Crystal & Symmetry & Case & Theory & Remark & Result & measured \\
\hline
AlGaCu2O4 & No. 164 & - & PW91 & - & computed E_gap 1.4 eV & CuAl0.5Ga0.5O2 (alloy, R-3m): band gap = 2.84 eV (optical absorption) \\
ZrHf3Se8 & No. 115 & - & SevenNet-0 (machine-learned potential) & - & ΔHf -1.2 eV atom⁻¹ & - \\
KCs & No. 221 & -3% biaxial strain parallel to (001) & WC & - & V/N 92 Å³ per atom & - \\
Al2Ni3Mn & No. 139 & I4/mmm-type order, 67% pairs of dissimilar atoms & MACE-MPA-0 (machine-learned potential) & - & polycrystalline shear wave velocity 2.866 km s⁻¹; θD from elastic constants 416.7 K & - \\
Ti3Se2O4 & C2 & - & WC & - & V/N 24 Å³ per atom & - \\
C2Si & P3m1 & - & CHGNet 0.3.0 (machine-learned potential) & - & V/N 9 Å³ per atom & - \\
YC2 & P6/mmm & - & PBE & - & DOS within ~0.2 eV of EF 0.456 states/eV per atom & - \\
lepidocrocite (HFeO2) & No. 63 & under 10 GPa & PBEsol & not the ground state; doubtful: it relaxed to a cell whose proportions differ from the given one's by over 8% & DOS within ~0.2 eV of EF 0.594 states/eV per atom; spin polarization ratio near the Fermi energy -95.65 %; largest atomic spin magnetic moment 0.932 μB & HFeO2 (α (goethite), Pnma) at ambient pressure: ordered moment = 4 μB (for Fe) \\
Hg2NF & No. 160 & - & LDA & - & V/N 18 Å³ per atom & - \\
GaAlS3 & Cc & +1.5% biaxial strain in the (001) plane, other dimensions held & GLLB-SC & doubtful & hole eff. mass (directional harmonic avg.) 1.256 m_0 & - \\
tetragonal V2ZnO4 & - & [110] axis strained uniaxially by +1.2% & PBE & - & DOS within ~0.4 eV of EF 0.635 states/eV per atom; largest atomic spin magnetic moment 1.338 μB; strain energy per atom 0.614 meV per atom; σ (uniaxial, tension positive) 1.677 GPa & unstrained V2ZnO4 (I41/amd): ordered moment = 0.65 μB (for V, 1.8 K, neutron powder diffraction) \\
Li4AgCl5 & Immm & - & PET-OMat-S (machine-learned potential) & - & ΔHf -1.7 eV atom⁻¹ & - \\
GaInBN3 & No. 156 & - & PBEsol & - & computed lowest direct bandgap 0.778 eV & - \\
CrLaO2S & No. 123 & - & r2SCAN & not the ground state & magnetization M 0.6 μB/atom & - \\
BiCl3 & - & atomically thin sheet & PBE & - & minimum optical phonon frequency ω_min at the Γ point (imaginary modes negative) 40.24 cm^-1 & - \\
PbSb2O6 & No. 162 & - & PBE & - & lattice parameter a 5.382 Å; c lattice constant 5.471 Å; crystal density 6.614 g/cc; mean nearest-neighbor separation 2.089 Å & a = 5.301, c = 5.379 Å (diffraction) \\